Calculated properties

- NaMoF4 (C2/c): r2SCAN meta-GGA cell volume per atom 13.2 Å3/atom
- MoBr2Cl (#15): r2SCAN meta-GGA cell volume per atom 25.6 Å3/atom
- NH4HPCl3 (#2): r²SCAN+D4 cell volume per atom 15.2 Å3/atom
- ThSn2Se4 (#122): r²SCAN+rVV10 cell volume per atom 26.1 Å3/atom
- LiI (Pnma): DFT (PBE) cell volume per atom 35.0 Å3/atom [measured: LiI (Fm-3m): volume 27.00 Å³/atom (diffraction)]
- Na4Ra2SnAs4 (#185): r²SCAN+rVV10 cell volume per atom 31.3 Å3/atom
- Li2NiFe2O5 (#139): r²SCAN+rVV10 cell volume per atom 8.8 Å3/atom
- AuSbTe (#12): r2SCAN meta-GGA cell volume per atom 26.5 Å3/atom
- ScFeB4 (#65), no spin: DFT (PBE) cell volume per atom 8.6 Å3/atom
- ordered MgTe0.5Se0.5 (#187): r2SCAN meta-GGA cell volume per atom 23.4 Å3/atom
- Na2SnTaN3 (#186): r2SCAN meta-GGA cell volume per atom 14.0 Å3/atom
- W3Mo2Se6Cl6 (#157): r²SCAN+rVV10 cell volume per atom 22.1 Å3/atom
- Y4BiO4Cl (Cmmm): r²SCAN+rVV10 cell volume per atom 18.7 Å3/atom
- NaLiOs2O6 (P-62c): r2SCAN meta-GGA cell volume per atom 12.3 Å3/atom
- KGeOsO5 (C2/c): r2SCAN meta-GGA cell volume per atom 13.2 Å3/atom
- NaPb2PdF11 (#12): r2SCAN meta-GGA cell volume per atom 15.8 Å3/atom